DFT results

KLiMn3O7 (space group Fmmm)
functional: r2SCAN
largest spin moment on one atom: 2.910 μB

wurtzite InSb (space group P63mc), +2% biaxial strain in the (11-20) plane
functional: PBE
lowest optical phonon at the zone centre (negative if imaginary): 31.72 cm⁻¹

Al2InSb3 (space group #1), +4.5% uniaxial strain along [001]
functional: r2SCAN
computed smallest direct gap: 0.832 eV

PtSiZr (space group #62), +3.6% shear strain between [001] and [010]
functional: PBE
mean distance to the nearest neighbour: 2.561 Å
shortest distance from Zr to its first shell of neighbours: 2.755 Å
longest distance from Zr to its first shell of neighbours: 3.502 Å

ReS4Sn, ultrathin sheet
functional: MS2
remark: doubtful
density of states within about 0.2 eV of the Fermi level: 0.148 states/eV per atom

NiSi (space group #194)
functional: LDA
volume: 14.7 Å³/atom
observed: NiSi (Pnma): volume 12.09 Å³/atom (diffraction)

Ge4TiSnO8 (space group P2/m)
functional: PBEsol
remark: doubtful
electron effective mass: 1.23 m_e

MgSSnTe (space group #123)
functional: PBEsol
density: 5.034 g/cm³
mean distance to the nearest neighbour: 2.885 Å
lattice constant a: 4.080 Å
lattice constant c: 5.998 Å
mean distance from the Mg site to its 6 nearest neighbours: 2.923 Å

Ga3LuO6 (space group #8)
functional: MACE-MPA-0 (machine-learned potential)
shear modulus (Hill average): 56.32 GPa
Young's modulus (Hill average): 148.1 GPa

AgF2K (space group #164)
functional: r2SCAN
volume: 16.6 Å³/atom

O4SiSn (space group #5), +3% biaxial strain in the (100) plane, other dimensions held
functional: PBE
electron effective mass: 0.62 m_e

GeSc2Te4 (space group #119)
functional: PET-MAD-S 1.6 (machine-learned potential)
volume: 29.5 Å³/atom

SSeW (space group #187), +1.6% biaxial strain in the (0001) plane
functional: r²SCAN+D3(BJ)
energy relative to the unstrained cell: 8.167 meV/atom
mean in-plane stress, positive in tension: 4.119 GPa

BCo3FeY (space group #191)
functional: PBE
magnetic moment: 0.75 μB/atom
observed: saturation moment per atom 0.717 μB

thortveitite-type In2O7Si2, -1.2% uniaxial strain along [100]
functional: LDA
computed band gap: 2.83 eV

Ag (space group #225)
functional: optB88-vdW
volume: 18.2 Å³/atom
observed: volume 17.06 Å³/atom (diffraction)

MnNi9PtRu (space group #99)
functional: PBEsol
density of states within about 0.4 eV of the Fermi level: 1.496 states/eV per atom
spin polarisation near the Fermi level: -5.66 %
largest spin moment on one atom: 3.164 μB

rhombohedral Cr2Se3 (space group #148)
functional: WC
magnetic moment: 1.20 μB/atom

AlB2InN4 (space group #187), on the lattice of GaAlB2N4
functional: LDA
remark: doubtful
density of states within about 0.2 eV of the Fermi level: 0.130 states/eV per atom

Mg6O12SW (space group #148)
functional: PET-OMAD-S (machine-learned potential)
remark: without LO-TO splitting
highest zone-center phonon: 852 cm-1

monoclinic HNaO, +1.5% biaxial strain in the (010) plane
functional: GW (G0W0@PBE)
computed band gap: 5.79 eV

Ge3Si2Zr (space group #119)
functional: PBE
density of states within about 0.2 eV of the Fermi level: 0.482 states/eV per atom

ZrNbO4 (space group R-3m)
functional: LDA
density of states within about 0.2 eV of the Fermi level: 0.909 states/eV per atom

Ge3Si5 (space group #8)
functional: r2SCAN
lowest optical phonon at the zone centre (negative if imaginary): 87.09 cm⁻¹